Formula	Symmetry	System	expt.	Functional	Calculated electronic band gap [eV]
defect chalcopyrite CdIn₂Te₄	I4̄	+1.6% [001] uniaxial strain	unstrained CdIn2Te4 (I-4): band gap 1.27 eV (optical absorption)	DFT-r2SCAN	1.32
BAl₂N₃	P3m1	-	-	GW (G₀W₀@PBEsol)	4.48
TiSiC2	P3m1	-1% uniaxial strain along [0001]	-	DFT-PBE	1.11
Ga₈P₇As	F4̄3m	-	-	DFT (LDA)	1.16
defect chalcopyrite CdAl₂Te₄	-	+2% [100] uniaxial strain	-	PBEsol+D3(BJ)	1.54
Al₃Sb	I4/mmm	-	-	PBE+D3(BJ)	0.00
Ge₂SnZrO₆	Fm3̄m	-	-	HSE06@PBE	3.01
4H-SiC	P6₃mc	relaxed from P63mc polymorph 1	band gap 3.26 eV (4H, indirect)	rSCAN	2.60
ErNbO₄	I4̄m2	biaxial ε∥ = +4.5%, (001) plane	-	DFT-r2SCAN	0.00
MgZn3O4	Cm	+1% uniaxial strain along [001]	MgZn3O4 (alloy, P63mc): band gap 3.83 eV (film, optical absorption)	DFT-PBE	1.26
Pb2GaSbO6	P4/mmm	+2.25% uniaxial strain along [110]	-	DFT-PBE	0.55
Ge5SiN8	I-4	+3% biaxial strain in the (001) plane	-	HSE06@PBE	2.92
ZnAl₆SiN₈	Pm	biaxial ε∥ = -1.5%, (010) plane	-	HSE06@PBE	4.95
BaTiTe₂H₂	Pmm2	biaxial ε∥ = +1.5%, (100) plane	-	HSE03	0.41
Sr₃MgO₄	P4/mmm	constrained to the Ca₃MgO₄ lattice	-	HSE03	3.88
SnHg₃Hf₄O₁₂	Im3̄	-	-	HSE06@PBE	3.22